Simulation summary

At the r2SCAN+rVV10 level, Sn3O4 (tritin tetroxide) (space group P21/c) (+2% uniaxial strain along [001]) (remark: without LO-TO splitting) shows a highest-frequency Γ mode without LO–TO splitting of 713 cm⁻¹. When Sn3O4 (monoclinic, P21/c) is measured, the highest zone-centre phonon is 700 cm⁻¹ (film, 295 K, Raman). According to PET-OMAD-S (machine-learned potential), Ta3W5 (space group Pmm2) (remark: without LO-TO splitting) has a highest-frequency Γ mode without LO–TO splitting of 254 cm⁻¹. At the MACE-MPA-0 (machine-learned potential) level, Cu2CdSnSeTe3 (space group Cm) (+1.5% uniaxial strain along [010]) (remark: without LO-TO splitting) shows a highest-frequency Γ mode without LO–TO splitting of 186 cm⁻¹. At the DFT (PBEsol) level, Ti2Sn (space group Cmmm) (remark: without LO-TO splitting) shows a highest-frequency Γ mode without LO–TO splitting of 278 cm⁻¹. According to GAM, Ga6P2AsSb3 (space group P3m1) (remark: without LO-TO splitting) has a highest-frequency Γ mode without LO–TO splitting of 344 cm⁻¹. According to vdW-DF-cx, MoOBr2I2 (space group C2/m) (remark: without LO-TO splitting) has a highest-frequency Γ mode without LO–TO splitting of 535 cm⁻¹. At the DFT (PBEsol) level, BaSrAsBr (space group R3m) (remark: without LO-TO splitting) shows a highest-frequency Γ mode without LO–TO splitting of 161 cm⁻¹. According to MACE-MPA-0 (machine-learned potential), Y2AuO2 (space group I4/mmm) (remark: without LO-TO splitting) has a highest-frequency Γ mode without LO–TO splitting of 473 cm⁻¹. At the MACE-MPA-0 (machine-learned potential) level, AgInSb (space group Fmmm) (remark: without LO-TO splitting) shows a highest-frequency Γ mode without LO–TO splitting of 136 cm⁻¹. According to MACE-MPA-0 (machine-learned potential), In2Se (indium(I) selenide) (space group P-3m1) (-1.5% biaxial strain in the (11-20) plane, other dimensions held) (remark: without LO-TO splitting) has a highest-frequency Γ mode without LO–TO splitting of 104 cm⁻¹. At the hybrid DFT (HSE06) level, IrNi2ZnB (space group P4/mmm) (remark: without LO-TO splitting) shows a highest-frequency Γ mode without LO–TO splitting of 730 cm⁻¹. According to DFT (PBEsol), TiAs (space group P-6m2) (remark: without LO-TO splitting) has a highest-frequency Γ mode without LO–TO splitting of 282 cm⁻¹. At the PET-OMAD-S (machine-learned potential) level, GaAlPSb (space group Pmc21) (on the lattice of GaAlAsSb) (remark: without LO-TO splitting) shows a highest-frequency Γ mode without LO–TO splitting of 384 cm⁻¹. At the vdW-DF3-opt2 level, Cs3ClBr2 (space group P-3m1) (remark: without LO-TO splitting) shows a highest-frequency Γ mode without LO–TO splitting of 128 cm⁻¹. According to DFT (PBEsol), Ba2HfS4 (space group I4/mmm) (-1.5% biaxial strain in the (001) plane) (remark: without LO-TO splitting) has a highest-frequency Γ mode without LO–TO splitting of 406 cm⁻¹. According to DFT (r2SCAN), NaCuF6 (space group R-3m) (at 1.5 GPa) (remark: without LO-TO splitting) has a highest-frequency Γ mode without LO–TO splitting of 660 cm⁻¹.